Calculated properties

[SevenNet-l3i5 (machine-learned potential)] cubic perovskite SrNbO3 (Pm-3m): longitudinal wave velocity of the polycrystalline aggregate = 6.878 km/s, polycrystalline shear wave velocity = 3.545 km/s, Debye temperature ΘD from the average sound velocity = 494.0 K
[DFT (r2SCAN)] Zn2SnGeO6 (C2/m), +2% uniaxial strain along [001], other dimensions held: mean nearest-neighbor separation = 1.920 Å, minimum first-shell distance around Ge = 1.846 Å, longest Ge bond length in the first coordination shell = 1.990 Å
[PBE+D3] AlGaO3 (R3c), +2% biaxial strain in the (11-20) plane, other dimensions held: ΔE vs. the undeformed cell = 11.12 meV atom⁻¹, average in-plane stress (tensile positive) = 9.056 GPa
[DFT-PBEsol] Cd2MgS3 (#156): hole effective mass (harmonic mean over directions) = 0.391 m0
[DFT-PBEsol] InSbS3, two-dimensional structure, lattice parameters set to BiSbS3 values (remark: doubtful): E_vac − E_VBM = 6.27 eV
[DFT (LDA)] Na3As-type potassium arsenide (#194): single-crystal elastic constant C33 = 36.61 GPa, single-crystal elastic constant C44 = 5.95 GPa, Hill-averaged Poisson ratio = 0.286, longitudinal wave velocity of the polycrystalline aggregate = 3.411 km/s, polycrystalline shear wave velocity = 1.866 km/s, Debye temperature ΘD from the average sound velocity = 191.2 K
[optB88-vdW] strontium oxide (SrO) (#194): ΔHf = -3.16 eV/atom [experiment: SrO (Fm-3m): formation enthalpy = -592 kJ/mol (298 K)]
[DFT-PBE] TmCuAs2 (#129) (remark: not the ground state): net magnetization = 0.37 Bohr magnetons per atom
[DFT-PBE] ordered CoSi0.5Ge0.5 (#26), +1.6% [100] uniaxial strain, lateral dimensions fixed: electronic DOS in a window of about ±0.2 eV centered on the Fermi energy = 0.716 states/eV per atom, ΔE vs. the undeformed cell = 1.720 meV atom⁻¹, axial stress under uniaxial loading (tensile positive) = 2.811 GPa
[PBEsol+SOC] rock salt lithium chloride (#225): Hill-averaged Poisson ratio = 0.227, longitudinal wave velocity of the polycrystalline aggregate = 5.555 km/s, polycrystalline shear wave velocity = 3.302 km/s, Debye temperature ΘD from the average sound velocity = 429.5 K [experiment: Poisson's ratio = 0.245 (298 K), longitudinal speed of sound = 5.273 km/s (rock salt, 295 K, Hill average of single-crystal constants, ultrasonic pulse), transverse speed of sound = 3.052 km/s (rock salt, 295 K, Hill average of measured single-crystal constants, ultrasonic pulse), Debye temperature = 422 K (calorimetric, low-temperature limit)]
[PBE+D3(BJ)] ordered In0.25Ga0.75N (#186), +1.12% [1-100]/[0001] shear strain: calculated band gap Eg = 1.23 eV [experiment: In0.25Ga0.75N (alloy, P63mc): band gap = 2.55 eV (film, 105 nm, 295 K, optical transmission)]
[DFT-PBEsol] Ag (Fm-3m): single-crystal elastic constant C44 = 53.14 GPa [experiment: C44 = 45.5 GPa (fcc, single crystal)]